- Ag1 I1 Te2 (space group P21/c, monoclinic): HSE calculated electronic band gap 1.70 eV
- As1 Br1 Hg3 S4 (space group P63mc, hexagonal): HSE calculated electronic band gap 2.33 eV; vs experimental value: optical gap 2.43 eV (taken as an indirect gap, at room temperature, from a Tauc plot of absorption, on a single crystal)
- BeV2SiO8 (space group C2): r²SCAN calculated electronic band gap 3.54 eV
- Cl6 Te1 Tl2 (space group P21/c, monoclinic): DD-r2SCANH with spin-orbit coupling calculated electronic band gap 3.83 eV
- B11 C1 Cs1 Rb1 (space group P4mm, tetragonal): r²SCAN calculated electronic band gap 0.00 eV
- Cu1 Mn1 P1 (space group Pnma, orthorhombic): HSE calculated electronic band gap 0.63 eV
- LiTiIrSn (space group F-43m): HSE calculated electronic band gap 1.74 eV
- Ba3 Ca1 Mn3 O9 (space group P-6m2, hexagonal): PBE+U calculated electronic band gap 1.32 eV
- Ca2SiS4 (space group Pnma): an optimally tuned hybrid calculated electronic band gap 5.35 eV
- Bi2 Br1 I1 O2 (space group P4/nmm, tetragonal): HSE06+D3 calculated electronic band gap 2.41 eV; vs experimental value: Bi2 Br1 I1 O2 (alloy, P4/nmm): band gap 1.81 eV (diffuse-reflectance absorption edge)
- Cd2GaSi2As5 (space group C2): r²SCAN calculated electronic band gap 0.94 eV
- Ga3 Ti1 (space group Pm-3m, cubic): r²SCAN calculated electronic band gap 0.00 eV; vs experimental value: Ga3 Ti1 (tetragonal, I4/mmm): band gap 0 eV (a metal, no gap)
- Cs2KScBr6 (space group Fm-3m): r²SCAN calculated electronic band gap 3.69 eV
- Cu1 Li1 Se4 Y2 (space group P3m1, trigonal): HSE calculated electronic band gap 2.28 eV
- tantalum(IV) chloride (space group Immm, orthorhombic): GGA-PBE calculated electronic band gap 1.25 eV
- Hg3Te2Cl2 (space group I213): HSE06+D3 calculated electronic band gap 2.80 eV; vs experimental value: band gap 2.63 eV (295 K, absorption edge)